DFT results

Formula, Symmetry, Case, Functional, Remark, Result, lab value
Mg2SSe, Pmmn, "(100) surface, 5.6 Å film", HSE06@PBE, -, ionization energy 5.29 eV, -
HfNb2Ti3C6, C2/m, "B-on-C substitution (site 2 of 2), 1 in 18", PBEsol, -, density of states within about 0.4 eV of the Fermi level 0.268 states/eV per atom, -
MoW3Ru10Cu2, Imm2, -, PET-OMAD-S (machine-learned potential), -, transverse speed of sound in a polycrystal 3.099 km/s; elastic Debye temperature 431.9 K, -
CdHfF6, -, "(001)-oriented film, about 8 Å thick, with H for the outermost F", HSE06, -, computed smallest direct gap 4.200 eV, -
Ti7Rh, Immm, "(010) surface, 11.2 Å film", r2SCAN+D3(BJ)+SOC, -, density of states within about 0.2 eV of the Fermi level 1.395 states/eV per atom, -
rhombohedral double perovskite Ba2BiTaO6, -, "Cr-on-Ta substitution, 1 in 4", HSE06, doubtful, computed widest gap near the Fermi level 0.917 eV, "Ba2BiTaO6 (R-3): band gap = 3.2 eV (film, 40 nm, optical absorption)"
PdCu4Zn5, P4/mmm, "(110) surface, 4.2 Å film", HSE06, -, computed band gap 0.00 eV, -
LaAuAs, P6_3/mmc, -, HSE06, -, computed band gap 0.00 eV, -
MgPd3Cu2, -, "(10-10)-oriented film, about 7 Å thick ({211} on the underlying cubic axes)", PBEsol, -, lattice constant a 4.253 Å; lattice constant b 5.216 Å; mean distance to the nearest neighbour 2.531 Å; height between the outermost atoms 5.869 Å, -
W4Pt5Cu, P4/mmm, -, PBEsol, -, formation energy -0.23 eV/atom, -
EuCdSn, P6_3mc, "(10-10) surface, 8.5 Å film", PBEsol, -, net magnetic moment 2.38 μB/atom, -
Al3As2Sb, P1, "Sn-on-Al substitution (site 4 of 6), 1 in 12", SevenNet-0 (machine-learned potential), -, substitution energy 0.82 eV, -